DFT results

urea (CH₄N₂O) (P4̄2₁m); rVV10; volume 8.9 Å³ per atom [experiment: volume = 9.11 Å³/atom (293 K, diffraction)]
Co₂YB₂ (Fddd); DFT (PBEsol); volume 11.7 Å³ per atom [experiment: Co2YB2 (I4/mmm): volume = 11.84 Å³/atom (diffraction)]
MnPd₈ (I4/mmm); r²SCAN+rVV10; volume 14.7 Å³ per atom
Al₅Co (P6̄2m); DFT (PBEsol); volume 14.3 Å³ per atom